MgAgP (space group No. 216) was studied in GGA-PBEsol, where its bulk modulus B<sub>0</sub> equals 79 GPa. SrCa<sub>2</sub>NSb (space group No. 123) was studied in PET-OMat-S (machine-learned potential), where its bulk modulus B<sub>0</sub> equals 52 GPa. HfZrGe2 (space group Pmc21) was studied in PET-OMAD-S (machine-learned potential), where its bulk modulus B<sub>0</sub> equals 124 GPa. Within GGA-PBEsol, LiMgLa2Au4Zn4 (space group C2/m) is found to have a bulk modulus B<sub>0</sub> of 67 GPa. CsHgFCl<sub>2</sub> (space group No. 11) was studied in SevenNet-l3i5 (machine-learned potential), where its bulk modulus B<sub>0</sub> equals 9 GPa. Within DFT-LDA, Na<sub>2</sub>SnI<sub>4</sub> (space group No. 65) is found to have a bulk modulus B<sub>0</sub> of 19 GPa. rock-salt germanium telluride was studied in DFT-LDA, where its bulk modulus B<sub>0</sub> equals 59 GPa. In experiments on GeTe (R3m), the bulk modulus is 35 GPa (synchrotron powder XRD in a diamond anvil cell). Within PET-OMat-S+D3(BJ) (machine-learned potential), ordered MgSe<sub>0.1</sub>S<sub>0.1</sub>Te<sub>0.8</sub> (space group No. 21) is found to have a bulk modulus B<sub>0</sub> of 40 GPa. Within GGA-PBEsol, NbWMo2 (space group F-43m) is found to have a bulk modulus B<sub>0</sub> of 265 GPa. In4GaAl3Sb8 (space group Cm) was studied in GGA-PBEsol, where its bulk modulus B<sub>0</sub> equals 48 GPa. Within PET-MAD-S 1.6 (machine-learned potential), ordered Ba<sub>0.5</sub>Sr<sub>1.5</sub>Zn<sub>4</sub>AlSn<sub>3</sub> (space group No. 42) is found to have a bulk modulus B<sub>0</sub> of 51 GPa. BaIrPtO<sub>6</sub> (space group No. 149) was studied in SevenNet-0 (machine-learned potential), where its bulk modulus B<sub>0</sub> equals 86 GPa. LiIn<sub>2</sub>BiSeS (space group No. 44) was studied in PET-OMAD-S (machine-learned potential), where its bulk modulus B<sub>0</sub> equals 33 GPa. RuRh3Co2 (space group P3m1) was studied in GGA-PBEsol, where its bulk modulus B<sub>0</sub> equals 276 GPa. LaAu<sub>2</sub>ZnAl (space group No. 22) was studied in r²SCAN, where its bulk modulus B<sub>0</sub> equals 98 GPa. double perovskite Ca<sub>2</sub>CoTeO<sub>6</sub> was studied in SevenNet-0 (machine-learned potential), where its bulk modulus B<sub>0</sub> equals 125 GPa. HgPb<sub>2</sub>Br<sub>4</sub> (space group No. 12) was studied in GGA-PBEsol, where its bulk modulus B<sub>0</sub> equals 10 GPa. Within PET-MAD-S 1.6 (machine-learned potential), In2Al5P2As5 (space group R3m) is found to have a bulk modulus B<sub>0</sub> of 67 GPa. Within PET-MAD-S 1.6 (machine-learned potential), Cd5SSe4 (space group C2/m) is found to have a bulk modulus B<sub>0</sub> of 66 GPa. ordered Cd<sub>0.5</sub>Hg<sub>0.5</sub>S<sub>0.25</sub>Se<sub>0.75</sub> (space group No. 38) was studied in r²SCAN, where its bulk modulus B<sub>0</sub> equals 53 GPa. CoNi<sub>4</sub>Cu<sub>2</sub> (space group No. 12) was studied in PET-OMat-S (machine-learned potential), where its bulk modulus B<sub>0</sub> equals 187 GPa. Within MACE-MPA-0 (machine-learned potential), NbCoCuIn (space group No. 216) is found to have a bulk modulus B<sub>0</sub> of 172 GPa. Al<sub>8</sub>N<sub>4</sub>AsP<sub>3</sub> (space group No. 8) was studied in SevenNet-l3i5 (machine-learned potential), where its bulk modulus B<sub>0</sub> equals 97 GPa. Fe4Rh5Cu (space group P4/mmm) was studied in GGA-PBEsol, where its bulk modulus B<sub>0</sub> equals 218 GPa.